Computed values

crystal  symmetry  functional  remark  result  experiment
Bi2MgRuO6  P2_1/c  DFT (r2SCAN)  -  rigidity modulus 66.9 GPa; Young's modulus 167 GPa; Poisson's ratio ν 0.25; calculated density 8.54 g cm⁻³; bulk modulus under hydrostatic loading 110 GPa; Ranganathan–Ostoja-Starzewski anisotropy index 0.20  -
CaIrO3-type aluminum oxide  Cmcm  DFT (r2SCAN)  -  volume 8.2 Å³ per atom  Al2O3 (R-3c): volume 8.49 Å³/atom (diffraction)
Sc4HfGa5  P4/mmm  DFT (r2SCAN)  -  L* value 75; color coordinate a* -1; b* -1; metric chroma C*_ab 2  -
C12H8O2S  P2_1  r²SCAN+rVV10  -  rigidity modulus 5.4 GPa; Young's modulus 14.0 GPa; Poisson's ratio ν 0.29; calculated density 1.50 g cm⁻³; bulk modulus under hydrostatic loading 10.2 GPa; Ranganathan–Ostoja-Starzewski anisotropy index 1.2  -
Rb2KIrF6  Fm-3m  DFT (r2SCAN)  -  energy spacing of the two uppermost valence bands 0.00 eV  -
K3Pm3US8  R-3m  r²SCAN+rVV10  -  formation energy per atom -2.07 eV per atom  -
MgCu2  P6_3/mmc  DFT (r2SCAN)  -  imaginary part of the interband dielectric function at 0.5 eV 105; imaginary part of the interband dielectric function at 0.75 eV 68; imaginary part of the interband dielectric function at 1 eV 32; imaginary part of the interband dielectric function at 1.25 eV 14; imaginary part of the interband dielectric function at 1.5 eV 7.4; imaginary part of the interband dielectric function at 2 eV 8.0  -
Ti4Cr3Mn5  Amm2  DFT (r2SCAN)  -  average volume of titanium atoms by Bader partitioning 11.2 Å3; average volume of chromium atoms by Bader partitioning 14.8 Å3; average volume of manganese atoms by Bader partitioning 15.5 Å3  -
CuMn4GaSe8  F-43m  DFT (r2SCAN)  -  copper 3d occupation number per atom 9.6; copper 3d band centre (filled states only, Fermi level at zero) -2.52 eV; manganese 3d occupation number per atom 5.3; manganese 3d band centre (filled states only, Fermi level at zero) -3.56 eV; gallium 4s occupation number per atom 1.1; gallium 4s band centre (filled states only, Fermi level at zero) -8.05 eV  -
Sc2HfPt3  Immm  DFT (r2SCAN)  metallic, and in good metals electrons carry most of the heat  bulk/shear modulus ratio 3.06; speed of longitudinal sound waves 4.17 km/s; transverse sound velocity 1.99 km/s; average elastic wave velocity v_m 2.24 km/s; Debye temperature T_D 251 K; glass limit of κ_lat 0.65 W/(m·K)  -
GdAu  Cmcm  DFT (r2SCAN)  -  volume-specific absorption cross-section σ_abs/V of a small sphere in H₂O (400–700 nm) 30 μm²/μm³; volume-specific absorption cross-section σ_abs/V of a small sphere in H₂O (700–1350 nm) 5.5 μm²/μm³  -
Sr2YCu4O8  Cmmm  DFT (r2SCAN)  -  volume 12.7 Å³ per atom  -